DFT results

According to PET-MAD-S 1.6 (machine-learned potential), BrCl3Se2Sr4 [Cm, no. 8] has an E_form of -2.60 eV/atom.

According to r2SCAN+rVV10, NbSnPt2Se8 [P2/m] has a mean atomic volume of 23.3 Å³/atom.

In experiments on NaInO2 (R-3m), the optical gap is 3.85 eV (from a Tauc plot, at an unstated temperature, by diffuse reflectance, on a powder). According to HSE, sodium indate [I-42d, no. 122] has a calculated band-gap energy of 2.90 eV.

At the GGA-PBEsol level, K3In2GaO6 [C2/m] (remark: without LO-TO splitting) shows a maximum zone-center phonon frequency (no LO-TO splitting) of 495 cm-1.

At the GGA-PBEsol level, IrPtCu2Al4 [Cmm2] shows a mean atomic volume of 13.5 Å³/atom.

At the rVV10 level, W2MoS5Te [P3m1] (remark: doubtful: the gap is so narrow that the bands may be inverted) shows a CBM effective mass of 0.45 m0.

At the PET-OMat-S (machine-learned potential) level, AlGa2Sb3 [Cmc2_1, no. 36] shows an E_form of -0.14 eV/atom.

At the HSE level, Ga2NAs [P-4m2] shows a calculated band-gap energy of 0.00 eV.

At the MACE-MPA-0 (machine-learned potential) level, InNi3Si2 [P6/mmm, no. 191] (remark: without LO-TO splitting) shows a maximum zone-center phonon frequency (no LO-TO splitting) of 351 cm-1.

At the rigid-ion Morse (force field) level, rhombohedral barium titanium oxide [R3m, no. 160] (+1% strain applied along the [11-20] axis) (remark: doubtful) shows a strain-induced change in total energy of 0.891 meV/atom and a uniaxial tensile stress (negative in compression) of 2.217 GPa.

According to TPSS, AgO4PSr [Cmcm, no. 63] (remark: doubtful: it includes the strain energy of another functional's geometry) has an E_form of -2.16 eV/atom.

According to r2SCAN+D3(BJ), At2Cs2ORb2 [I4/mmm, no. 139] has a lowest optical phonon frequency at Γ (imaginary shown as negative) of 26.99 cm-1, an average high-frequency dielectric constant of 3.083 and a long-wavelength index of refraction (isotropic average) of 1.756.